Simulation summary

At the optB88-vdW level, Sr3Ag2Cu2P4 in No. 164 shows a density of states N(E) averaged over approximately EF ± 0.4 eV of 0.387 states/eV per atom.
At the DFT (r2SCAN) level, Cs2Mg2SbBi in No. 99 shows a conduction-band effective mass of 0.30 m_e.
According to DFT (r2SCAN), TiVGe2Si2 in No. 5 has a mean V-site bond distance (CN = 14) of 2.834 Å.
According to mTASK, Hf3S5Te in P31m has an orientationally averaged effective hole mass (harmonic average) of 0.467 m_e.
According to DFT-PBEsol, Ag3NbS2TeSe in Cm (+2% biaxial strain in the (001) plane, other dimensions held) has a frequency of the lowest Γ-point optical mode (negative values denote imaginary frequencies) of 46.28 cm^-1, a one-third of the trace of the high-frequency dielectric tensor of 6.026 and a long-wavelength index of refraction (isotropic average) of 2.455.
At the DFT (r2SCAN) level, ordered BeS0.5Te0.5 in No. 122 (+3.6% biaxial (001) strain at constant perpendicular cell length) shows an energy relative to the unstrained structure of 23.91 meV atom⁻¹ and a mean in-plane normal stress in the tension-positive convention of 5.433 GPa.
At the DFT-PBEsol level, RbLiCdS2 in No. 156 shows a C13 of 21.06 GPa, a C33 of 63.42 GPa, a C44 of 21.78 GPa, a ν_VRH of 0.264, a longitudinal sound velocity vl (polycrystalline) of 4.099 km/s and a transverse acoustic velocity vT in polycrystalline form of 2.322 km/s.
At the DFT-PBEsol level, Li2HF in No. 12 shows a cell volume per atom of 8.0 Å3/atom.
According to hybrid DFT (HSE06), Ti2N in P-3m1 (+3.6% shear strain between [11-20] and [1-100]) (remark: without LO-TO splitting) has a highest phonon wavenumber at q = 0 (without LO–TO splitting) of 622 cm^-1.
According to DFT-PBEsol, indium nitride (remark: without LO-TO splitting) has a highest phonon wavenumber at q = 0 (without LO–TO splitting) of 560 cm^-1. Experiment gives InN (F-43m) a highest zone-centre phonon of 457 cm⁻¹ (film, Raman scattering).
At the r²SCAN+SOC level, YAu5 in No. 216 shows a cell volume per atom of 19.3 Å3/atom.
According to DFT (r2SCAN), Nb5Ni in No. 65 (10 GPa) has a largest Ni–ligand distance in the first coordination shell of 3.249 Å and a dilatation ΔV/V of -4.880 %.
According to hybrid DFT (HSE06), ScTlSe2 in P63/mmc (on the lattice of YTlSe2) has a calculated VBM–CBM gap of 1.34 eV.
At the HSE06+D3(BJ) level, PdNiTe4 in No. 10 (under +2.25% shear between [001] and [010]) (remark: without LO-TO splitting) shows a highest phonon wavenumber at q = 0 (without LO–TO splitting) of 241 cm^-1.
According to DFT-PBEsol, Li2SrO2 in No. 164 has a θD^el of 550.9 K.
At the DFT-PBEsol level, Nb2Co in No. 140 (-3% isotropic strain within the (110) plane) shows a frequency of the lowest Γ-point optical mode (negative values denote imaginary frequencies) of 131.6 cm^-1.